orthorhombic CaZr3O (space group Cmcm) | r2SCAN | volume: 21 Å3/atom
Zr2Be2Pb (space group P4/mbm) | r2SCAN | volume: 17 Å3/atom
orthorhombic Ta2Rh3Pd3 (space group Pmmm) | r2SCAN | volume: 15 Å3/atom
tetragonal Ta4FeSi (space group P4/mcc) | r2SCAN | volume: 16 Å3/atom
triclinic BiAl7Si16O42(O2)3 (space group P1) | r2SCAN+rVV10 | volume: 12 Å3/atom
hexagonal DyPdPb (space group P-62m) | r2SCAN | volume: 22 Å3/atom
orthorhombic strontium disilicide (space group Pnma) | r2SCAN+rVV10 | volume: 26 Å3/atom [experimental value: SrSi2 (P4332): volume = 23.26 Å³/atom (diffraction)]
tetragonal Co2Ni3 (space group I4/mmm) | r2SCAN | volume: 11 Å3/atom
AgGaTe2 (space group I-42d) | HSE06+D3 | volume: 29 Å3/atom [experimental value: volume = 29.51 Å³/atom (diffraction)]
triclinic Ga7Ti8SbF48 (space group P-1) | r2SCAN+U | volume: 13 Å3/atom
monoclinic NaLa2TaO6 (space group P21/c) | r2SCAN+rVV10 | volume: 14 Å3/atom
orthorhombic Au3Sb (space group Pmmn) | r2SCAN | volume: 21 Å3/atom
orthorhombic Ca2LaCd3 (space group Cmmm) | r2SCAN | volume: 29 Å3/atom
Mn7Sb10O18Br8 (space group P-1) | r2SCAN+U+rVV10 | volume: 19 Å3/atom [experimental value: volume = 19.50 Å³/atom (293 K, diffraction)]
rhombohedral Ti3NiAl2C (space group R3m), spin-unpolarized | r2SCAN | volume: 13 Å3/atom
cubic AuSb (space group Fm-3m) | r2SCAN+rVV10 | volume: 23 Å3/atom